## In3GaAl2N6 [P3m1], P3m1 order with 25% unlike pairs
PET-OMat-S (machine-learned potential) results
volume: 13.5 Å³/atom

## AuCuSnIn [P3m1]
DFT (PBE) results
volume: 21.2 Å³/atom

## Li3Ag3I5Br [P3m1, #156]
DFT (PBEsol) results
volume: 25.6 Å³/atom

## α-LaB3O6, under biaxial strain of +1.2% in the (001) plane
PET-OMAD-S (machine-learned potential) results
volume: 10.9 Å³/atom
measured: unstrained LaB3O6 (C2/c): volume 10.53 Å³/atom (diffraction)

## GeSiCSn [Pmm2, #25], at 8 GPa
DFT (PBE) results
volume: 17.1 Å³/atom

## Pt7Si4 [Imm2, #44], under biaxial strain of +1% in the (100) plane
PET-OMat-S (machine-learned potential) results
volume: 15.1 Å³/atom

## In5PAs4 [R3m, #160]
DFT (PBEsol) results
volume: 27.7 Å³/atom

## ZnCd3O4 [P-43m, #215], +1.5% strain applied along the [001] axis
MACE-MPA-0 (machine-learned potential) results
volume: 15.7 Å³/atom